Calculated properties

Formula & Symmetry & Theory & Result & observed \\
\hline
CoPd & Cmcm, No. 63 & r²SCAN & largest atom-resolved magnetic moment 2.20 μ_B; net magnetization 1.06 T; modulus of the electron spin polarization P(E$_F$) 60 %; FM stabilisation energy against the most favourable competing order 57 meV per magnetic atom & CoPd (phase not stated): ordered moment 1.97 μB (for Co, neutron diffraction), saturation moment per atom 1.16 μB \\
ZrCoSn & P$\bar{6}$2m, No. 189 & r²SCAN & largest atom-resolved magnetic moment 1.33 μ_B; net magnetization 0.00 T; modulus of the electron spin polarization P(E$_F$) 0.00 %; FM stabilisation energy against the most favourable competing order -92 meV per magnetic atom & - \\
CrVSe$_3$ & P2$_1$/m, No. 11 & r²SCAN+rVV10 & largest atom-resolved magnetic moment 2.85 μ_B; net magnetization 0.00 T; FM stabilisation energy against the most favourable competing order -5 meV per magnetic atom & - \\
Mg$_2$CoTa$_2$O$_8$ & C2/c, No. 15 & r²SCAN+U & largest atom-resolved magnetic moment 2.50 μ_B; net magnetization 0.00 T; FM stabilisation energy against the most favourable competing order -3 meV per magnetic atom & - \\
Fe$_4$Al$_3$Si & C2/m, No. 12 & r²SCAN & largest atom-resolved magnetic moment 1.90 μ_B; net magnetization 0.00 T; modulus of the electron spin polarization P(E$_F$) 0.00 %; FM stabilisation energy against the most favourable competing order -31 meV per magnetic atom & - \\
GdGa & Cmcm, No. 63 & r²SCAN & largest atom-resolved magnetic moment 7.25 μ_B; net magnetization 1.83 T; modulus of the electron spin polarization P(E$_F$) 16 %; FM stabilisation energy against the most favourable competing order 6 meV per magnetic atom & ordered moment 6.7 μB (for Gd, give or take 0.4, at 3.6 K, by neutron diffraction, on a powder) \\
TiHSe & P$\bar{6}$m2, No. 187 & r²SCAN+rVV10 & largest atom-resolved magnetic moment 0.63 μ_B; net magnetization 0.28 T; modulus of the electron spin polarization P(E$_F$) 55 %; FM stabilisation energy against the most favourable competing order 14.6 meV per magnetic atom & - \\
double perovskite Sr$_2$CoTeO$_6$ & - & r²SCAN+U & largest atom-resolved magnetic moment 2.61 μ_B; net magnetization 0.00 T; FM stabilisation energy against the most favourable competing order -13 meV per magnetic atom & ordered moment 2.15 μB (for Co, at 2.9 K, by neutron diffraction, on a powder) \\